Simulation summary

With DFT (PBEsol), we obtain for UOS [P4/nmm] a mean atomic volume of 15.4 Å3/atom. In the lab, it shows a volume of 16.48 Å³/atom (diffraction).

Calculations on MnFe4Co2Pd [P4/mmm] with hybrid DFT (HSE06) yield a calculated E_g of 0.00 eV.

With rVV10, we obtain for C12H4N2S2 [P-1] a ΔE_f of 0.14 eV atom⁻¹.

With PBEsol+D3(BJ), we obtain for C14H10 [P21] (pressure: 2 GPa) (remark: doubtful) an effective mass of electrons of 2.49 m0.

Calculations on OsCl4 [Cmmm] with r2SCAN+D3(BJ) yield a magnetic moment of 0.00 μB/atom.

With DFT (r2SCAN), we obtain for A15 Nb3Au (uniaxially strained by +0.75% along [001]) a density of states within about 0.2 eV of the Fermi energy of 1.436 states/eV per atom, a total energy per atom referenced to zero strain of 0.779 meV/atom and a uniaxial stress (tension positive) of 2.152 GPa.

Calculations on Eu2Zn2SiGe [P-6m2] with DFT (PBEsol) yield a mean atomic volume of 21.0 Å3/atom.

Calculations on IrTl2BiO8 [Cmmm] with AM05 yield a calculated E_g of 0.00 eV.

With hybrid DFT (HSE06), we obtain for Mn5Ru [Amm2] (remark: doubtful: it relaxed to a cell whose proportions differ from the given one's by over 8%) a density of states within about 0.2 eV of the Fermi energy of 0.829 states/eV per atom.

Calculations on Mg4MnCd3S4Te4 [Cm] (uniaxially strained by +3% along [010]) with DFT (PBEsol) yield an effective mass of electrons of 0.18 m0.

With DFT (r2SCAN), we obtain for HfGeW2Si2 [Amm2] a mean atomic volume of 15.4 Å3/atom.

Calculations on SnC6Si [Amm2] (uniaxially strained by -1% along [010]) with r2SCAN+rVV10 yield a mean atomic volume of 15.6 Å3/atom.

With PET-OMat-S (machine-learned potential), we obtain for Na2MgH4 [I4/mmm] a mean atomic volume of 12.5 Å3/atom.

Calculations on Zr4MoN5 [R-3m] with SOGGA yield a density of states within about 0.2 eV of the Fermi energy of 0.451 states/eV per atom.

Calculations on C8H7IO2Ru [P-1] with rVV10 yield a mean atomic volume of 12.5 Å3/atom. Measurements on it find a volume of 12.93 Å³/atom (150 K, diffraction).

With DFT (PBEsol), we obtain for Sr2CoH5 [I4mm] a mean atomic volume of 12.4 Å3/atom.

Calculations on HfTi7O16 [P1] (uniaxially strained by -2% along [001]) with DFT (PBEsol) yield a hole effective mass (harmonic mean over directions) of 1.576 m0, a total energy per atom referenced to zero strain of 2.302 meV/atom and a uniaxial stress (tension positive) of -3.125 GPa.

Calculations on beta-PdCu with DFT (PBEsol) (remark: doubtful: the average over energy may be far from the value at the Fermi level itself, and can even change the other way) yield a density of states within about 0.2 eV of the Fermi energy of 1.032 states/eV per atom.

Calculations on Au6Sn2Bi3Sb [Amm2] (uniaxially strained by -1.6% along [001]) with DFT (r2SCAN) yield a density of states within about 0.4 eV of the Fermi energy of 0.429 states/eV per atom, a total energy per atom referenced to zero strain of 2.808 meV/atom and a uniaxial stress (tension positive) of -2.364 GPa.

With DFT (r2SCAN), we obtain for Mo3Ru4Co [Cmm2] a bulk modulus B of 289 GPa.

Calculations on C2H6Cu [P21/c] with optB86b-vdW yield a density of states within about 0.4 eV of the Fermi energy of 0.088 states/eV per atom.

With DFT (r2SCAN), we obtain for Ti2NbPt3 [Amm2] a density of states within about 0.2 eV of the Fermi energy of 0.730 states/eV per atom.

With r2SCAN+D3(BJ), we obtain for bismuthinite (bismuth trisulfide) (+3% equibiaxial strain in (100), other strain components zero) a hole effective mass (harmonic mean over directions) of 1.973 m0, a total energy per atom referenced to zero strain of 13.49 meV/atom and an average of the two in-plane principal stresses (tension taken as positive) of 2.734 GPa.

Calculations on C5H5Br5 [P21/c] (pressure: 4 GPa) with rVV10 (remark: without LO-TO splitting) yield a highest optical phonon frequency at Γ of 3083 cm-1.

With DFT (r2SCAN), we obtain for HfV2WO10 [P4] (pressure: 10 GPa) (remark: doubtful) an effective mass of electrons of 1.44 m0.

Calculations on Ge4SiC5 [Cm] (+1.5% [010] uniaxial strain, lateral dimensions fixed) with WC (remark: doubtful) yield a density of states within about 0.2 eV of the Fermi energy of 0.099 states/eV per atom.

Calculations on Ti2InN [R-3m] with MACE-MPA-0 (machine-learned potential) yield an elastic stiffness c44 of 55.02 GPa, a Voigt-Reuss-Hill Poisson ratio ν_VRH of 0.274, a longitudinal wave velocity of the polycrystalline aggregate of 6.088 km s⁻¹, a transverse elastic wave velocity in the polycrystal of 3.396 km s⁻¹ and a Debye temperature derived from elastic moduli of 460.2 K.

Calculations on MnFeGa [Pnma] with hybrid DFT (HSE06) (remark: doubtful) yield a mean atomic volume of 14.3 Å3/atom.

With Stillinger-Weber (force field), we obtain for HgZnSeTe [P3m1] a mean atomic volume of 28.0 Å3/atom.

With rev-vdW-DF2, we obtain for Hf4ZrSSe9 [Cm] (remark: doubtful) an effective mass of electrons of 0.45 m0.

Calculations on SrRu2S6 [P-31m] with hybrid DFT (HSE06) yield a calculated E_g of 0.62 eV.

With DFT (PBEsol), we obtain for Ni9ZnGa2 [P4/mmm] a ΔE_f of -0.25 eV atom⁻¹.